First-principles data

Within EAM (force field), trigonal Co2Ag3Cu11 intermetallic (space group P3m1, trigonal) (-2.4% uniaxial strain along [0001]) is found to have a mean atomic volume of 12.9 Å3/atom.

Within PBEsol, hexagonal PdRuSi (palladium ruthenium silicide) (space group P-62m, hexagonal) (+1% biaxial strain in the (0001) plane) is found to have a mean atomic volume of 13.8 Å3/atom.

Within PBEsol, tetragonal AgAuO (silver gold oxide) (space group P4/mmm, tetragonal) (at 2.5 GPa) is found to have a mean atomic volume of 15.2 Å3/atom.

Within PET-OMat-S (machine-learned potential), cubic Mn3GaN (manganese gallium nitride) (space group Pm-3m, cubic) is found to have a mean atomic volume of 10.8 Å3/atom. In the lab, it shows a volume of 11.85 Å³/atom (diffraction).

Within PET-OMAD-S (machine-learned potential), K3Cl2Br (space group I4/mmm) (+2% uniaxial strain along [110]) is found to have a mean atomic volume of 32.6 Å3/atom.

Within PBE, tetragonal Sr2SnPbO6 (strontium tin lead oxide) (space group P4/mmm, tetragonal) (at 6 GPa) is found to have a mean atomic volume of 14.2 Å3/atom.

rhombohedral ordered Cs0.5K0.5Cl (space group R-3m, rhombohedral) (-0.5% biaxial strain in the (0001) plane) was studied in PBEsol, where its mean atomic volume equals 35.3 Å3/atom.

hexagonal LiAs (lithium monoarsenide) (space group P63/mmc, hexagonal) was studied in PBEsol, where its mean atomic volume equals 16.1 Å3/atom. As measured, LiAs (P21/c) has a volume of 18.01 Å³/atom (diffraction).

Pt3Cd3Ga2 (space group Pmm2) (at 16 GPa) was studied in PET-MAD-S 1.6 (machine-learned potential), where its mean atomic volume equals 15.3 Å3/atom.

rhombohedral PbHgTe2 (lead mercury telluride) (space group R-3m, rhombohedral) was studied in vdW-DF-cx, where its mean atomic volume equals 30.8 Å3/atom.

rutile (titanium dioxide) (+2.4% biaxial strain in the (100) plane) was studied in PBEsol, where its mean atomic volume equals 10.5 Å3/atom. Experiment gives unstrained TiO2 (P42/mnm) a volume of 10.39 Å³/atom (300 K, diffraction).

Within PET-OMat-S (machine-learned potential), rhombohedral AsGaInSb (space group R3m, rhombohedral) is found to have a mean atomic volume of 30.2 Å3/atom.

rhombohedral aluminum carbide was studied in PET-MAD-S 1.6+D3(BJ) (machine-learned potential), where its mean atomic volume equals 11.4 Å3/atom. Experiment gives it a volume of 11.42 Å³/atom (diffraction).

TaMoSe3Te (space group P3m1) was studied in PBE+D3(BJ), where its mean atomic volume equals 21.6 Å3/atom.

cubic CaF2 (calcium fluoride) (space group Fm-3m, cubic) (-0.5% biaxial strain in the (111) plane) was studied in AM05, where its mean atomic volume equals 13.5 Å3/atom. In experiments on unstrained CaF2 (Fm-3m), the volume is 13.50 Å³/atom (100 K, diffraction).

Within PBEsol, orthorhombic Mn3Co3Ga2N2 (manganese cobalt gallium nitride) (space group Pmmm, orthorhombic) (-1% biaxial strain in the (100) plane) is found to have a mean atomic volume of 10.0 Å3/atom.